MACE-MPA-0+D3(BJ) (machine-learned potential) predicts that rhombohedral sodium bismuth disulfide (space group R3̄m) has a volume of 23.2 Å³/atom. PBEsol+D3 gives tetragonal ordered CdSe₀.₄Te₀.₆ (1 0 0) (space group I4̄m2) (6.7 Å film) (remark: doubtful: it includes the strain energy of another functional's geometry) a surface energy of 0.49 J/m2. DFT-LDA predicts that monoclinic Cd₄S₂TeSe (space group Pm) (remark: doubtful: it includes the strain energy of another functional's geometry) has an energy of mixing from Cd2SSe and Cd2STe in the Pmn21 structure of 4.311 meV/atom. HSE gives a 2D form of rhombohedral chromium trichloride (space group R3̄) (2 layers) a largest spin moment on one atom of 2.760 μB. GGA-PBE gives cubic MgLiAs (1 1 0) (space group F4̄3m) (6.6 Å film) a calculated smallest direct gap of 1.331 eV. In experiments on IrNbSi (Pnma), the volume is 14.76 Å³/atom (diffraction). GGA-PBEsol gives orthorhombic IrNbSi (space group Pnma) a volume of 14.6 Å³/atom. PBE+D3(BJ) predicts that a 2D form of monoclinic ordered GaSe₀.₂₅S₀.₇₅ (space group Cm) (1 layer) (remark: doubtful) has an ionization energy of 6.23 eV. HSE06+D3(BJ) predicts that Ga substituting for Zn (site 4 of 5) in Zn5S3Se2 (space group R3m) (6.67% Ga) (remark: doubtful: the k-mesh, or the interpolation on it, may be too coarse) has a calculated widest gap near the Fermi level of 1.924 eV, a net spin moment of the cell of 0.500 μB and a largest spin moment on one atom of 0.159 μB. GGA-PBE predicts that monoclinic Ge₃SSeTe (0 1 0) (space group Cm) (4.0 Å film) has an ionization energy of 5.02 eV. r2SCAN+rVV10 gives a sheet of H2CoO2 (space group P-3m1) (2 layers) (remark: doubtful: the average over energy may be far from the value at the Fermi level itself, and can even change the other way) a density of states within about 0.2 eV of the Fermi level of 0.984 states/eV per atom. PBE+D3(BJ) predicts that iodine incorporated on the sulfur sublattice in trigonal WNbSSe₃ (space group P3m1) (1 in 4) has a substitution energy of 1.19 eV. SevenNet-l3i5 (machine-learned potential) predicts that rhombohedral copper aluminum telluride (112̄0) (space group R3̄m) (4.0 Å film) has a surface energy of 0.02 J/m2. EAM (force field) predicts that monoclinic Cu₅Ni₂ (1 0 0) (space group C2/m) (4.1 Å film) has a surface energy of 2.50 J/m2. PBE+D3(BJ) gives hexagonal Cs₂GeCS (112̄0) (space group P6̄m2) (3.6 Å film) (remark: doubtful) a density of states within about 0.2 eV of the Fermi level of 1.435 states/eV per atom. PET-OMAD-S (machine-learned potential) predicts that Hg5Se2Te3 (space group R3m) (remark: without LO-TO splitting) has a highest zone-center phonon frequency of 164 cm-1. DFT-LDA gives hexagonal Ag₃Ca₃As₂P (space group P6̄2m) a highest zone-centre vibration of the computed cell of 253.6 cm⁻¹ and an energy of mixing from CaAgAs and CaAgP in the P-62m structure of 3.789 meV/atom. WC predicts that zincblende Si₀.₅Ge₀.₅ (1 1 0) (11.9 Å film, hydrogen-capped) has an electron affinity of 3.55 eV. GGA-PBEsol gives cubic PtMnSb (1 1 0) (space group F4̄3m) (4.3 Å film) a net magnetic moment of 1.37 μB/atom. GGA-PBEsol gives rhombohedral Mn₃Cd₂Te₅ (112̄0) (space group R3m) (4.5 Å film) (remark: not the ground state) a surface energy of 0.30 J/m2. GGA-PBE gives phosphorus incorporated on the selenium sublattice in a sheet of ferrous selenide (25% P) (remark: doubtful) a work function of 4.49 eV. GGA-PBE predicts that orthorhombic scandium orthoniobate (1 0 0) (space group Pmn2₁) (6.8 Å film) has an ionization energy of 6.07 eV. GGA-PBE predicts that orthorhombic VTiO₄ (1 0 0) (space group Cmmm) (9.7 Å film) (remark: doubtful: it includes the strain energy of another functional's geometry) has a surface energy of 0.64 J/m2. HSE06@PBE gives cesium hexaiodostannate(IV) double perovskite a calculated band gap of 0.96 eV. PBE+D3 gives cubic Te₃Se₅ (space group Pm3̄m) a calculated band gap of 0.00 eV.